Simulation summary

Crystal, Symmetry, Case, experiment, Method, Remark, Result
Mo3Al5, "P4/mmm, No. 123", -, -, DFT-LDA, -, E_f -0.14 eV/atom
ordered Ba0.5Sr0.5FCl, "Imma, No. 74", +0.75% [001] uniaxial strain, -, r2SCAN meta-GGA, -, electron band mass 0.56 m₀
CdCo2O3, "P3m1, No. 156", -, -, DFT (PBE), not the ground state, maximum spin magnetic moment on a single atom 2.516 μB
CsAu2Cl3, "Cmcm, No. 63", -, -, optB88-vdW, -, calculated minimum vertical band gap 1.759 eV
NiW, "P4/mmm, No. 123", at the lattice parameters of NiFe, -, DFT (PBEsol), -, magnetic moment per atom 0.00 μB per atom
gamma-Ni, -, -, "C44 124.7 GPa (single crystal, 293 K, adiabatic), ordered moment 0.6 μB (for Ni, reduced to saturation at 0 K), transverse speed of sound 2990 m/s, or 2.99 km/s (polycrystal, unmagnetized), Debye temperature 450 K (calorimetric, low-temperature limit)", DFT (PBEsol), -, C44 152.0 GPa; maximum spin magnetic moment on a single atom 0.709 μB; transverse elastic wave velocity in the polycrystal 3.441 km s⁻¹; θD^el 523.5 K
YScTe2, "R-3m, No. 166", -, -, SCAN, -, electronic DOS in a window of about ±0.2 eV centered on the Fermi energy 0.633 states/eV per atom; average electron speed at the Fermi level 5.739 10⁵ m/s
MgZnO2, Pmn21, -0.5% biaxial strain in the (001) plane, -, rigid-ion Morse (force field), -, volume 12.4 A^3/atom
Hf2TiN3, "Immm, No. 71", "(001) biaxial strain, ε = -0.8%", -, DFT (PBE), -, lattice parameter a 3.133 Å; lattice parameter b 4.418 Å; unit cell dimension c 9.509 Å; calculated density 11.28 g cm⁻³; avg. NN distance rNN 2.208 Å; minimum first-shell coordination distance d_min of Hf 2.208 Å
La2RuAlO6, "Fm-3m, No. 225", -, -, DFT (PBE), -, electronic DOS in a window of about ±0.2 eV centered on the Fermi energy 0.425 states/eV per atom
InAlPSb, P3m1, +2% biaxial strain in the (10-10) plane, -, PET-OMat-S (machine-learned potential), -, ΔE vs. the undeformed cell 6.096 meV per atom; average in-plane stress (tensile positive) 1.756 GPa
KNbCl6, "I-4m2, No. 119", -, -, PBE+D3(BJ), -, volume 29.5 A^3/atom
BN, -, "2D slab, under an in-plane biaxial strain of +1%", -, PET-MAD-S 1.6 (machine-learned potential), -, min. optical phonon freq. at Γ (imag. as negative) 702.7 cm^-1
ordered Hf0.5Zr0.5S2, "P-3m1, No. 164", -, -, HSE06@PBE, -, calculated minimum vertical band gap 2.595 eV
HoNi3Ga7, "R-3c, No. 167", -, -, DFT (PBE), -, volume 15.8 A^3/atom
Si2GeC, Cm, -1% uniaxial strain along [010], -, DFT (PBEsol), -, lattice parameter a 12.63 Å; lattice parameter b 3.416 Å; unit cell dimension c 6.151 Å; calculated density 3.899 g cm⁻³; avg. NN distance rNN 2.037 Å; minimum first-shell coordination distance d_min of C 1.899 Å
ScMn2AlAs, I4mm, no spin, -, r2SCAN meta-GGA, -, electronic DOS in a window of about ±0.4 eV centered on the Fermi energy 1.294 states/eV per atom
ordered Hf1.5Ti0.5AlC, "P3m1, No. 156", -, -, r2SCAN meta-GGA, -, E_f -0.80 eV/atom
FeCoC2O6, "P-1, No. 2", -, -, PBE+U, -, lattice parameter a 4.711 Å; lattice parameter b 4.734 Å; unit cell dimension c 5.795 Å
ScHO2, Cmc21, at 6 GPa, -, r2SCAN+rVV10, -, electron band mass 1.61 m₀
NbMoTiVSi4, "Pmm2, No. 25", "(010) biaxial strain, ε = +2.4%", -, r2SCAN meta-GGA, -, electronic DOS in a window of about ±0.2 eV centered on the Fermi energy 0.544 states/eV per atom
W2MoO9, "Cmmm, No. 65", -, -, PET-OMat-S (machine-learned potential), -, volume 15.5 A^3/atom
ordered HgS0.25Se0.25Te0.5, "P3m1, No. 156", -, -, B3LYP, "doubtful: the k-mesh, or the interpolation on it, may be too coarse", calculated minimum vertical band gap 0.430 eV
W3ReS4Te4, Pm, -, -, r2SCAN+D3(BJ), -, electronic DOS in a window of about ±0.4 eV centered on the Fermi energy 0.308 states/eV per atom
fluorite-type LuH2, "Fm-3m, No. 225", -, "highest zone-centre phonon 1200 cm⁻¹ (powder, Raman spectroscopy)", r2SCAN meta-GGA, without LO-TO splitting, highest Γ-point phonon frequency 1226 cm^-1
Cr2NiB2, "Cmcm, No. 63", -, -, DFT (PBE), -, E_f -0.39 eV/atom
MnCoPd3Ni3, "P-4m2, No. 115", -, -, MACE-MPA-0 (machine-learned potential), not the ground state, volume 13.1 A^3/atom
HgSCl, P21/m, -, -, PBE+D3(BJ), doubtful, lattice parameter a 4.776 Å
Pt3Ni3GeSi5, "Pm, No. 6", under +1.2% shear between [010] and [001], -, vdW-DF-cx, doubtful, electronic DOS in a window of about ±0.4 eV centered on the Fermi energy 0.265 states/eV per atom
LiF, "Fm-3m, No. 225", -, "band gap 13.6 eV (direct, at zone centre)", DFT (PBEsol), -, calculated minimum vertical band gap 9.230 eV
InVO4, I41/amd, on the lattice of LuVO4, -, PET-OMAD-S (machine-learned potential), -, min. optical phonon freq. at Γ (imag. as negative) 10.79 cm^-1
Lu2BiAlO6, I4/m, -, -, DFT (PBE), doubtful, orientationally averaged effective hole mass (harmonic average) 2.370 m₀